Simulation summary

Compound & Symmetry & System & Method & Remark & Result & measured \\
\hline
tungsten disulphide (WS$_{2}$) & P6$_{3}$/mmc & - & GFN1-xTB (tight binding) & - & hole mass (harmonic mean over directions) 0.640 m_e & WS2 (single-layer 2H, P63/mmc): hole mass = 0.45 m_e (monolayer, doped, 85 K, ARPES) \\
ordered Na$_{0.5}$Li$_{0.5}$Se & P6$_{3}$/mmc & - & DFT (PBE) & - & hole mass (harmonic mean over directions) 0.665 m_e & - \\
NbO2F & P4/mmm & - & DFT (PBEsol) & doubtful & hole mass (harmonic mean over directions) 1.711 m_e & - \\
KLiTaNbO6 & R3 & 1 + 1 superlattice & DFT (PBEsol) & doubtful & hole mass (harmonic mean over directions) 1.889 m_e & - \\
strontium peroxide (SrO$_{2}$) & I4/mmm & - & DFT (PBEsol) & - & hole mass (harmonic mean over directions) 2.318 m_e & - \\
Sn$_{2}$RbCsBr$_{6}$ & P4/mmm & 1/1 superlattice & DFT (PBE) & - & hole mass (harmonic mean over directions) 0.062 m_e; shear modulus (Hill average) 8.38 GPa; Young's modulus (Hill average) 21.97 GPa; Poisson's ratio (Hill average) 0.311; longitudinal speed of sound in a polycrystal 2.821 km/s; transverse speed of sound in a polycrystal 1.478 km/s & - \\
Al$_{2}$In$_{2}$AsP$_{2}$Sb & Pm & - & DFT-LDA & - & hole mass (harmonic mean over directions) 0.135 m_e & - \\
SbAsSSeI$_{2}$ & P2$_{1}$ & 2/2 superlattice & optB88-vdW & doubtful & hole mass (harmonic mean over directions) 0.521 m_e & - \\
SnZrS$_{3}$Te & P1 & 1/1 superlattice & DFT (PBE) & doubtful & hole mass (harmonic mean over directions) 1.447 m_e & - \\
ordered Cd$_{0.5}$Zn$_{0.5}$S & P3m1 & - & DFT-LDA & - & hole mass (harmonic mean over directions) 0.351 m_e & - \\
Cd4Zn2Se3S3 & Pc & 2 + 2 superlattice & PBE+D3(BJ) & - & hole mass (harmonic mean over directions) 0.258 m_e & - \\
PbTiO3 & Amm2 & - & DFT (PBEsol) & - & hole mass (harmonic mean over directions) 0.450 m_e & - \\
ordered In$_{0.25}$Al$_{0.75}$As & Amm2 & - & r2SCAN meta-GGA & - & hole mass (harmonic mean over directions) 0.230 m_e & - \\
Sc$_{2}$YLaO$_{6}$ & P$\bar{6}$m2 & 2/2 superlattice & DFT-LDA & - & hole mass (harmonic mean over directions) 1.969 m_e & - \\
ordered Al$_{0.5}$Ga$_{0.5}$As & P3m1 & 3/3 superlattice & PBE+D3 & - & hole mass (harmonic mean over directions) 0.185 m_e & - \\
Ca4AsPO & P4/mmm & 2 + 2 superlattice & PW91 & - & hole mass (harmonic mean over directions) 0.364 m_e & - \\